{"formula": "Pb3Si5", "sg": "Pmm2", "xc": "DFT-r2SCAN", "N(E) within ~0.2 eV of EF [states/eV per atom]": 0.206}
{"formula": "AlTaO4", "sg": "Pbcn", "case": "-1% biaxial strain in the (010) plane", "xc": "DFT-PBEsol", "maximum distance from Ta to its first-shell neighbors [Å]": 2.078, "out-of-plane strain normal to (010) [%]": 0.839}
{"formula": "Zr₂PbSiO₈", "sg": "I4̄, no. 82", "xc": "MACE-MPA-0+D3(BJ) (machine-learned potential)", "minimum optical phonon frequency ω_min at the Γ point (imaginary modes negative) [1/cm]": 51.66}
{"formula": "MgLiP", "sg": "Pnma, no. 62", "xc": "DFT-PBE", "remark": "without LO-TO splitting", "highest-frequency Γ mode without LO–TO splitting [1/cm]": 443}
{"formula": "Au₄InSn", "sg": "C2, no. 5", "xc": "DFT-PBE", "N(E) within ~0.2 eV of EF [states/eV per atom]": 0.310}
{"formula": "PtNiGeSi", "sg": "P21/m", "xc": "MACE-MPA-0 (machine-learned potential)", "mean atomic volume [Å3/atom]": 14.6}
{"formula": "Co", "sg": "Fm3̄m, no. 225", "case": "+1% biaxial strain in (110), no Poisson relaxation", "xc": "DFT-PBE", "net magnetization [μB/atom]": 1.63, "expt.": "unstrained Co (fcc, Fm-3m): saturation moment per atom = 1.753 μB (0 K)"}
{"formula": "Hg₂SeTe", "sg": "R3m, no. 160", "xc": "PET-OMat-S+D3(BJ) (machine-learned potential)", "structural energy difference relative to the P4̄m2 form [meV atom⁻¹]": 4.75}
{"formula": "GeSSe", "sg": "P3m1, no. 156", "case": "[112̄0] axis strained uniaxially by +2%", "xc": "PBE+D3(BJ)", "mean atomic volume [Å3/atom]": 20.9}
{"formula": "KLaPt₂Sb₂", "sg": "Pmm2, no. 25", "xc": "LAK", "remark": "doubtful: it includes the strain energy of another functional's geometry", "ΔEf [eV/atom]": -0.94}
{"formula": "ScSbSeTe2", "case": "sheet", "xc": "DFT-PBEsol", "remark": "doubtful", "ionisation energy [eV]": 5.01}
{"formula": "Cd3Y2In3", "sg": "P-6m2", "xc": "DFT-PBEsol", "N(E) within ~0.2 eV of EF [states/eV per atom]": 0.551}
{"formula": "TiMoTe₄", "case": "freestanding sheet", "xc": "DFT-PBE", "work function [eV]": 4.80}
{"formula": "InGaAl₂N₄", "sg": "I4̄, no. 82", "case": "under 7.5 GPa", "xc": "DFT (LDA)", "calculated minimum vertical band gap [eV]": 2.363}
{"formula": "rock-salt ScC", "xc": "PET-MAD-S 1.6 (machine-learned potential)", "longitudinal wave speed cL in a polycrystal [km/s]": 8.386, "S-wave velocity of the polycrystalline material [km/s]": 4.526, "elastic Debye temperature θD [K]": 642.3}
{"formula": "Ba₂Sb₂O₅", "sg": "P2₁/c, no. 14", "case": "(001)-plane biaxial strain: -1%", "xc": "DFT-PBE", "me* [m₀]": 0.58}
{"formula": "Ni₂GeSi", "sg": "Pmc2₁, no. 26", "case": "+3% biaxial strain in (001), no Poisson relaxation", "xc": "SevenNet-l3i5 (machine-learned potential)", "elastic strain energy [meV atom⁻¹]": 21.57, "average in-plane stress (σxx + σyy)/2 (tensile > 0) [GPa]": 8.320}
{"formula": "Cs6OCl4", "sg": "R-3c", "case": "+1.6% uniaxial strain along [11-20]", "xc": "PET-OMAD-S (machine-learned potential)", "elastic strain energy [meV atom⁻¹]": 0.464, "axial stress under uniaxial loading (tensile positive) [GPa]": 0.250}
{"formula": "KNbO3", "sg": "P4mm", "case": "+0.75% biaxial strain in the (001) plane", "xc": "DFT-PBE", "elastic strain energy [meV atom⁻¹]": 1.313, "average in-plane stress (σxx + σyy)/2 (tensile > 0) [GPa]": 2.000}
{"formula": "VSn₂S₆", "sg": "P3̄m1, no. 164", "xc": "PBE+D3(BJ)", "N(E) within ~0.2 eV of EF [states/eV per atom]": 0.293, "near-EF spin polarization [%]": 85.78, "maximum spin magnetic moment on a single atom [μB]": 1.082}
{"formula": "Ga₃AlO₆", "sg": "Cm, no. 8", "xc": "PBE+D3(BJ)", "me* [m₀]": 0.25}
{"formula": "CdMn₃Se₄", "sg": "P3m1, no. 156", "case": "+2.4% biaxial strain in (0001), no Poisson relaxation", "xc": "DFT-r2SCAN", "net magnetization [μB/atom]": 1.88}
{"formula": "Al₄Te₂SeS", "case": "freestanding sheet", "xc": "SevenNet-0 (machine-learned potential)", "ΔEf [eV/atom]": -0.53}
{"formula": "cubic perovskite AlBiO₃", "sg": "Pm3̄m, no. 221", "xc": "HSE06+D3(BJ)", "calculated band-gap energy [eV]": 2.73}
{"formula": "Sn2GeSi", "sg": "P-4m2", "case": "at 4.5 GPa", "xc": "DFT-HSE06", "calculated band-gap energy [eV]": 0.74}
{"formula": "CuAuTe", "sg": "Cmcm, no. 63", "xc": "DFT-PBEsol", "mean atomic volume [Å3/atom]": 21.5}
{"formula": "BaSrHfTiO₆", "sg": "F4̄3m, no. 216", "case": "lattice parameters set to BaSrHfZrO₆ values", "xc": "DFT-PBE", "calculated band-gap energy [eV]": 2.25}
{"formula": "MgHgS₂", "sg": "R3m, no. 160", "case": "[112̄0] axis strained uniaxially by -2.4%", "xc": "DFT (LDA)", "mean lateral strain ε_lat [%]": 0.897}
{"formula": "Ca₂TiSnO₆", "sg": "Pmm2, no. 25", "xc": "DFT-PBE", "calculated band-gap energy [eV]": 2.72}
{"formula": "LiI", "sg": "P63mc", "case": "+1.2% biaxial strain in the (0001) plane", "xc": "PET-OMat-S (machine-learned potential)", "mean atomic volume [Å3/atom]": 33.9, "expt.": "unstrained LiI (Fm-3m): volume = 27.00 Å³/atom (diffraction)"}
{"formula": "WMoO₆", "sg": "Pmm2, no. 25", "xc": "PET-OMat-S (machine-learned potential)", "remark": "without LO-TO splitting", "highest-frequency Γ mode without LO–TO splitting [1/cm]": 918}
{"formula": "Zn₂SnPCl₃", "sg": "P4/mmm, no. 123", "xc": "PET-MAD-S 1.6 (machine-learned potential)", "elastic stiffness coefficient c44 [GPa]": 20.53}